DFT results

compound & symmetry & case & observed & theory & remark & result \\
\hline
WMoSiN & Pmm2 & +3% uniaxial strain along [010], other dimensions held & - & PBE & - & density of states N(E) averaged over approximately E$_{F}$ ± 0.2 eV 0.410 states/eV per atom; avg. Fermi velocity v$_{F}$ 3.794 10⁵ m/s; total energy per atom referenced to zero strain 12.18 meV atom⁻¹; applied uniaxial stress (σ > 0 for tension) 9.971 GPa \\
InBiOTe & P4/nmm & - & - & SevenNet-l3i5 (machine-learned potential) & - & average volume per atom 24.5 Å³ per atom \\
TaNbSb2O10 & Pm & -1.5% biaxial strain in the (100) plane & - & PET-OMAD-S (machine-learned potential) & - & total energy per atom referenced to zero strain 7.313 meV atom⁻¹; mean in-plane stress σ$_{∥}$ (positive = tensile) -5.452 GPa \\
Pb$_{5}$CdTe$_{6}$ (lead cadmium telluride) & C2/m & -1% uniaxial strain along [100] & - & PBEsol & - & theoretical direct gap E$_{g}$,dir 0.803 eV \\
B1 InSe & - & - & - & PBE & - & average volume per atom 26.0 Å³ per atom \\
Tb-Y-Ni compound TbYNi$_{4}$ & F-43m & +2% biaxial strain in the (001) plane & - & PBEsol & - & mass density 8.996 g/cc; nearest-neighbor distance averaged over all atoms 2.616 Å; minimum distance from Tb to its nearest neighbors 2.877 Å; distance from terbium to the furthest atom in its first coordination sphere 3.071 Å; perpendicular strain ε$_{⊥}$ along the (001) normal -2.267 % \\
Ge$_{2}$Ga$_{2}$Te$_{5}$ & P-3m1 & - & - & PBE & - & density of states N(E) averaged over approximately E$_{F}$ ± 0.2 eV 0.418 states/eV per atom \\
Co-Pt-Ni compound Co$_{2}$Pt$_{3}$Ni & C2/m & -1.5% biaxial strain in the (001) plane & - & EAM (force field) & - & total energy per atom referenced to zero strain 3.996 meV atom⁻¹; mean in-plane stress σ$_{∥}$ (positive = tensile) -3.380 GPa \\
ZnSiN$_{2}$ & R-3m & - & - & PBEsol & - & modulus of rigidity (Hill average) 131.0 GPa; isotropic Young's modulus in the Voigt–Reuss–Hill (VRH) scheme 335.2 GPa; c$_{11}$ 547.2 GPa; c$_{12}$ 135.1 GPa; c$_{13}$ 105.0 GPa \\
HfTiCSi & R3m & +1.5% biaxial strain in the (0001) plane & - & r2SCAN & - & theoretical band gap E$_{g}$ 0.00 eV \\
Cd$_{2}$SSe & P3m1 & +3% biaxial strain in the (11-20) plane, other dimensions held & - & PBEsol & - & total energy per atom referenced to zero strain 16.08 meV atom⁻¹; mean in-plane stress σ$_{∥}$ (positive = tensile) 3.315 GPa \\
Mo-Al compound MoAl$_{4}$ & Immm & - & - & PBEsol & - & net magnetic moment μ 0.08 μB per atom \\
MnNBr & P-6m2 & at 4 GPa & - & LDA+U & not the ground state & net magnetic moment μ 1.33 μB per atom \\
InGaO3 & R-3 & -2.4% uniaxial strain along [1-100] & - & PBE & - & lattice constant c 14.36 Å; mass density 6.741 g/cc; nearest-neighbor distance averaged over all atoms 1.999 Å; minimum distance from O to its nearest neighbors 1.962 Å; distance from oxygen to the furthest atom in its first coordination sphere 2.316 Å \\
InB$_{2}$AlP$_{4}$ & Amm2 & +2% uniaxial strain along [001], other dimensions held & - & PBEsol & - & total energy per atom referenced to zero strain 4.532 meV atom⁻¹; applied uniaxial stress (σ > 0 for tension) 4.306 GPa \\
CaZn$_{2}$Sb$_{2}$ (calcium zinc antimonide) & P-3m1 & - & band gap = 0.26 eV (polycrystal, thermal gap from the Seebeck maximum) & r²SCAN+D4 & doubtful: the gap is so narrow that the bands may be crossed or inverted & theoretical direct gap E$_{g}$,dir 0.115 eV \\
CuAu-I-type Ga$_{2}$SbAs & - & +1.6% biaxial strain in the (110) plane, other dimensions held & - & MACE-MPA-0 (machine-learned potential) & without LO-TO splitting & maximum zone-center phonon frequency (no LO-TO splitting) 217 1/cm \\
Al5As2Sb3 & I-4m2 & - & - & PBEsol & without LO-TO splitting & maximum zone-center phonon frequency (no LO-TO splitting) 352 1/cm \\
InAlS3 & P63/mmc & - & - & LDA & - & direction-averaged hole mass m$_{h}$ (harmonic mean) 0.731 m₀; modulus of rigidity (Hill average) 34.59 GPa; isotropic Young's modulus in the Voigt–Reuss–Hill (VRH) scheme 91.90 GPa; c$_{11}$ 126.5 GPa; c$_{12}$ 87.37 GPa \\
Cu-Zr compound CuZr & Cm & +1% biaxial strain in the (001) plane & - & PET-OMAD-S (machine-learned potential) & - & average volume per atom 17.0 Å³ per atom \\
Fe-Pt-Ni compound FePtNi$_{2}$ & R-3m & - & - & PBEsol & - & net magnetic moment μ 1.06 μB per atom \\
Ru-Fe-Ni compound RuFe$_{2}$Ni & P4/mmm & - & - & PBE & doubtful & formation energy per atom 0.14 eV/atom \\
Zr-Ti-Cu compound ZrTiCu$_{2}$ & P4mm & +1% biaxial strain in the (001) plane & - & PBEsol & - & unit-cell parameter a 4.433 Å; lattice constant c 9.450 Å; mass density 7.140 g/cc; nearest-neighbor distance averaged over all atoms 2.669 Å; minimum distance from Cu to its nearest neighbors 2.591 Å; distance from copper to the furthest atom in its first coordination sphere 3.168 Å \\
alpha-quartz SiO2 & P3221 & +1.2% biaxial strain in the (0001) plane & - & PBE & doubtful & direction-averaged hole mass m$_{h}$ (harmonic mean) 3.417 m₀ \\
Sn3Pb3Si2 & P3m1 & -1% uniaxial strain along [1-100] & - & HSE06 & doubtful: it includes the strain energy of another functional's geometry & total energy per atom referenced to zero strain 1.492 meV atom⁻¹ \\
Mg$_{6}$ZnO$_{7}$ (magnesium zinc oxide) & R-3m & - & - & HSE06+D4 & - & theoretical direct gap E$_{g}$,dir 5.406 eV \\
Ta-W compound TaW$_{2}$ & Fmmm & - & - & PBEsol & - & density of states N(E) averaged over approximately E$_{F}$ ± 0.2 eV 0.461 states/eV per atom; avg. Fermi velocity v$_{F}$ 7.594 10⁵ m/s \\
Al$_{4}$P$_{3}$As & R3m & - & - & MACE-MPA-0 (machine-learned potential) & - & average volume per atom 21.3 Å³ per atom \\
MgCd$_{2}$HgTe$_{4}$ (magnesium cadmium mercury telluride) & Pm & -2.25% uniaxial strain along [010], other dimensions held & - & HSE06@PBE & - & theoretical band gap E$_{g}$ 1.43 eV \\
Nb$_{2}$CSi & R-3m & - & - & SCAN & doubtful: it includes the strain energy of another functional's geometry & formation energy per atom -0.43 eV/atom \\
PtSbS$_{3}$ & C2/m & - & - & vdW-DF2 & - & formation energy per atom -0.35 eV/atom \\
chalcopyrite CuGaSe$_{2}$ & - & - & volume = 21.76 Å³/atom (293 K, diffraction) & LDA & - & average volume per atom 20.9 Å³ per atom \\